Calculated properties

Calculations on Zn₅Al₂S₈ in I4̄m2 with r2SCAN meta-GGA yield a hole mass (harmonic mean over directions) of 0.675 m_e.

Calculations on Zr₄InSiC₂ in P6̄m2 with HSE06 hybrid DFT yield a theoretical band gap of 0.0 eV.

With AM05, we obtain for SrMgAgSn2 in I-4m2 a volume of 26 Å³ per atom.

Calculations on LaC₂ in Fmmm with DFT-LDA yield a density of states within about 0.4 eV of the Fermi level of 0.350 states/eV per atom.

With GGA-PBEsol, we obtain for Cs₂CaBrClI₂ in Immm a transverse speed of sound in a polycrystal of 1.304 km/s and an elastic Debye temperature of 125.8 K.

With r2SCAN meta-GGA, we obtain for RbBiO₂ in C2/c a static permittivity of 12.

Calculations on Cd₂HgZn₃Se₆ in P3m1 with Stillinger-Weber (force field) (remark: without LO-TO splitting) yield a top optical phonon of 321 cm⁻¹.

With r2SCAN+D3(BJ)-ATM, we obtain for Au₂Sb in Fm3̄m a density of states within about 0.2 eV of the Fermi level of 0.338 states/eV per atom and a mean Fermi velocity of 9.127 10⁵ m/s.

With r2SCAN+D3(BJ), we obtain for VSnS₂Se₂ in Pm (at a pressure of 6 GPa) a density of states within about 0.2 eV of the Fermi level of 0.486 states/eV per atom, a spin polarisation near the Fermi level of 63.39 % and a largest spin moment on one atom of 1.324 μB.

With PET-OMat-S (machine-learned potential), we obtain for B2 SrO a volume of 16 Å³ per atom. Experimentally, SrO (Fm-3m) has a volume of 14.99 Å³/atom (diffraction).

With r2SCAN meta-GGA, we obtain for K₂Tl₃InBr₆ in C2 (+1.5% (001) biaxial strain, out-of-plane dimension fixed) (remark: without LO-TO splitting) a top optical phonon of 118 cm⁻¹.

With DFT-LDA, we obtain for Pb₄SSe₂Te in R3m (at a pressure of 6 GPa) (remark: doubtful: the gap is so narrow that the bands may be crossed or inverted) a theoretical band gap of 0.1 eV.

Calculations on cubic perovskite SrFeO₃ (uniaxial strain ∥ [001]: +1.5%) with HSE06 hybrid DFT yield a net moment of 0.8 μB per atom. Experiment gives unstrained SrFeO3 (Pm-3m) a saturation moment per atom of 0.7 μB (in a saturating field, 4 K, pulsed-field magnetization along [111]).

Calculations on cubic Hf3N4 in I-43d (+3% uniaxial strain along [110]) with PET-MAD-S 1.6 (machine-learned potential) yield a volume of 11 Å³ per atom. Experimentally, unstrained Hf3N4 (I-43d) has a volume of 10.75 Å³/atom (diffraction).

Calculations on Ag₂MgZnAs₂ in P4̄m2 with GAM yield a density of states within about 0.2 eV of the Fermi level of 0.102 states/eV per atom.

With PET-OMat-S (machine-learned potential), we obtain for BaCu3O4 in Cmmm (+2% biaxial strain in the (010) plane) a lowest optical phonon at the zone centre (negative if imaginary) of 90.11 cm⁻¹.